Compound & Symmetry & System & Functional & Remark & Calculated electronic band gap [eV] & lab value \\
\hline
wolframite InTaO$_4$ & - & - & B3LYP & - & 5.45 & - \\
antifluorite Mg$_2$Pb & - & - & PBE+D3 & - & 0.00 & - \\
CsYZnSe3 & Cmcm & - & revPBE+D3 & - & 2.21 & band gap 2.29 eV (orthorhombic, single crystal, (001) face) \\
zincblende ZnS & - & - & DFT (PBE) & - & 2.01 & band gap 3.68 eV (cubic, 298 K) \\
SrCd$_2$Sb$_2$ & #164 & - & vdW-DF-cx & - & 0.00 & - \\
NaCeP$_2$Se$_6$ & #14 & r2SCAN+rVV10 optimized structure & HSE06 hybrid DFT & - & 2.91 & - \\
ilmenite FeTiO3 & R-3 & - & HSE06 hybrid DFT & - & 2.35 & - \\
Rb$_4$Ge(P$_2$S$_6$)$_2$ & #15 & - & HSE06 hybrid DFT & - & 3.40 & Rb4Ge(P2S6)2 (monoclinic): band gap 3.0 eV \\
NaLuS2 & R-3m & - & optB88-vdW & - & 2.27 & - \\
WCl$_6$ & #148 & - & r2SCAN0 & - & 3.66 & - \\
α-Mg$_2$SiO$_4$ & - & r²SCAN-relaxed geometry & evGW0 & - & 8.74 & band gap 8.7 eV (forsterite, 300 K, normal-incidence specular reflectance) \\
wurtzite CdSe & P63mc & on the r2SCAN+rVV10 structure & CAM-B3LYP & - & 3.92 & band gap 1.74 eV (300 K) \\
cubic Rb$_2$TeBr$_6$ & - & - & BEEF-vdW & - & 2.13 & optical gap 2.0 eV (300 K, diffuse reflectance) \\
RbSc(SeO$_3$)$_2$ & #186 & - & r2SCANh & - & 5.66 & optical gap 4.9 eV (298 K, UV-vis diffuse reflectance) \\
WCl$_4$ & #12 & - & SCAN & - & 0.39 & - \\
RbPb$_2$Cl$_5$ & #14 & - & B3LYP & - & 4.79 & band gap 4.83 eV (monoclinic) \\
CsIO$_3$ & #160 & r²SCAN-relaxed geometry & r2SCAN0 & - & 5.26 & band gap 4.2 eV (powder) \\
naquite (FeSi) & - & - & r2SCANh & - & 0.22 & band gap 0.06 eV (electrical transport) \\
defect chalcopyrite ZnGa$_2$Se$_4$ & #82 & r²SCAN-relaxed geometry & G₀W₀@PBE & - & 2.61 & band gap 2.47 eV (powder, 295 K, diffuse reflectance) \\
Rb$_2$TeI$_6$ & #225 & r2SCAN+rVV10 optimized structure & B3LYP & - & 2.11 & Rb2TeI6 (P4/mnc): optical gap 1.43 eV (optical) \\
montebrasite (LiAl(PO$_4$)(OH)) & - & - & B3LYP & - & 8.14 & - \\
Ag2In2GeSe6 & Cc & - & PBE0 & - & 2.13 & optical gap 1.55 eV (single crystal, 300 K) \\
A-type Pr$_2$O$_3$ & #164 & r²SCAN-relaxed geometry & G₀W₀@r2SCAN & 4f levels left out & 5.69 & band gap 3.9 eV (single crystal, optical absorption edge) \\
demicheleite-(Br) (BiSBr) & - & - & HSEsol & - & 2.65 & band gap 1.95 eV (experimental value quoted from Springer Materials) \\
Tl$_2$SnS$_3$ & #12 & - & HSE06 hybrid DFT & - & 1.81 & band gap 1.44 eV (monoclinic) \\
CrOCl & Pmmn & on the r2SCAN+U+rVV10 structure & G₀W₀@HSE06 & - & 4.13 & band gap 2.8 eV (bulk) \\
Cs$_2$Cd$_3$Te$_4$ & #72 & - & rVV10 & - & 1.30 & band gap 2.45 eV (direct) \\
CsCuZrS3 & Cmcm & on the r2SCAN structure & an optimally tuned hybrid with spin-orbit coupling & - & 1.85 & band gap 1.42 eV (diffuse reflectance) \\
InBr & #63 & r2SCAN+rVV10 optimized structure & G₀W₀@r2SCAN & - & 1.85 & band gap 2.13 eV (an indirect exciton gap, at 2 K, by wavelength-modulated absorption, on a single crystal) \\
Ba$_5$Ta$_4$O$_{15}$ & #164 & - & MS2 & - & 3.35 & optical gap 3.97 eV (hexagonal layered perovskite, powder, 298 K, UV-vis diffuse reflectance) \\
rock-salt RbBr & Fm-3m & on the r2SCAN+rVV10 structure & HSE06 hybrid DFT & - & 5.53 & band gap 7.2 eV (rock salt, mostly low-temperature values) \\
BaCoF$_4$ & #36 & - & RPBE & - & 0.94 & - \\